Simulation summary

| Formula | Symmetry | Case | measured | Functional | Remark | Work function [eV] |
|---|---|---|---|---|---|---|
| NbC | - | film with its surfaces parallel to the (110) planes, ~13 Å thick, outermost Nb replaced by W | - | RPBE | - | 4.57 |
| CrSi2 | I4/mmm | (110) surface, 6.5 Å film | CrSi2 (C40, P6222): work function = 3.9 eV | r²SCAN | doubtful | 4.27 |
| Al4Sr | I4/mmm | (100) surface plane, 8.8 Å thick layer | Al4Sr (body-centred tetragonal, I4/mmm): work function = 3.05 eV (film, (001) face, UPS secondary electron cutoff) | GGA-PBEsol | - | 3.78 |
| GaSe | - | Si substituting for Ga in a sheet, 1 in 18 | - | PBEsol+D3 | doubtful | 3.67 |